Calculated properties

Within optB88-vdW, Ag4BrCl3 in Pm-3m, No. 221 is found to have a calculated Eg of 0.94 eV.

wurtzite zinc oxide ((0001) biaxial strain, ε∥ = +2.25%, ε⊥ = 0) was studied in DFT (LDA), where its calculated Eg equals 0.99 eV. When unstrained ZnO (P63mc) is measured, the band gap is 3.2 eV (300 K).

Within GW (G₀W₀@PBE), B1 strontium sulfide (+1.5% (111) biaxial strain) is found to have a calculated Eg of 3.94 eV. In the lab, unstrained SrS (Fm-3m) shows a band gap of 4.1 eV.

Sr2YTaO6 in I4/m was studied in HSE06@PBE, where its calculated Eg equals 5.76 eV. Experiment gives Sr2YTaO6 (P21/c) an optical gap of 4.7 eV (at room temperature, from the onset of optical absorption).

Within DFT (LDA), RuIr in P4/mmm is found to have a calculated Eg of 0.00 eV.

Within HSE06@PBE, Al2PSb in P3m1, No. 156 is found to have a calculated Eg of 0.89 eV.

BaAlSiH in P3m1, No. 156 (uniaxial [0001] strain of -0.8%) was studied in DFT (LDA), where its calculated Eg equals 0.58 eV.

alpha-calcium fluoride (-1% (001) biaxial strain) was studied in GW (G₀W₀@PBE), where its calculated Eg equals 10.64 eV. In experiments on unstrained CaF2 (Fm-3m), the band gap is 11.8 eV.

rutile magnesium fluoride in P42/mnm, No. 136 (uniaxial [001] strain of -1%) was studied in DFT-PBE, where its calculated Eg equals 7.09 eV. As measured, unstrained MgF2 (P42/mnm) has a band gap of 12.2 eV.

Within DFT-r2SCAN, BaPd2As2 in Fmmm is found to have a calculated Eg of 0.00 eV. As measured, BaPd2As2 (P4/mmm) has a band gap of 0 eV (a metal, no gap).

Within DFT-PBE, fluorite cadmium fluoride in Fm-3m, No. 225 (uniaxial [001] strain of -2%) is found to have a calculated Eg of 2.88 eV. Measurements on unstrained CdF2 (cubic fluorite, Fm-3m) find a band gap of 8.0 eV.

Within DFT-PBE, C in Fd-3m (+0.8% uniaxial strain along [001]) is found to have a calculated Eg of 4.03 eV. When unstrained C (diamond II, Fd-3m) is measured, the band gap is 5.47 eV.

HfBe in Cmmm was studied in DFT-r2SCAN, where its calculated Eg equals 0.00 eV.

Within DFT-PBEsol, NbGe3 in I4/mmm, No. 139 (cell parameters taken from NbGa3) is found to have a calculated Eg of 0.00 eV.

zincblende gallium arsenide in F-43m, No. 216 (shear strain of +2.25% between the [110] and [001] directions) was studied in GW (G₀W₀@PBE), where its calculated Eg equals 1.10 eV. In the lab, unstrained GaAs (F-43m) shows a band gap of 1.4 eV (300 K).

AuI (gold(I) iodide) in F-43m, No. 216 was studied in HSE03, where its calculated Eg equals 0.48 eV.

Within vdW-DF-C09, LaAuSn in P63mc, No. 186 is found to have a calculated Eg of 0.00 eV.

TaMo3 in Pm-3m, No. 221 was studied in DFT (LDA), where its calculated Eg equals 0.00 eV.

BPS4 (boron thiophosphate) in I-4, No. 82 was studied in DFT-r2SCAN, where its calculated Eg equals 2.60 eV. In the lab, BPS4 (alloy, Ibam) shows a band gap of 3.3 eV (UV-vis-NIR spectroscopy).

Within GW (G₀W₀@PBE), wurtzite ZnS in P63mc is found to have a calculated Eg of 3.44 eV. Measurements on ZnS (P63mc) find a band gap of 3.91 eV (2H, 2 K, gap at Gamma).

V3S2 in R32 was studied in DFT (LDA), where its calculated Eg equals 0.00 eV.

matlockite-type SrFI was studied in revPBE, where its calculated Eg equals 4.52 eV.

AuIn2 in Fm-3m, No. 225 (uniaxial [001] strain of -1%) was studied in DFT-r2SCAN, where its calculated Eg equals 0.00 eV. As measured, unstrained AuIn2 (Fm-3m) has a band gap of 0 eV (a metal, no gap).

Within DFT (LDA), B20 PtGa (cell parameters taken from PtAl) is found to have a calculated Eg of 0.00 eV. When unstrained PtGa (B20, P213) is measured, the band gap is 0 eV (a metal, no gap).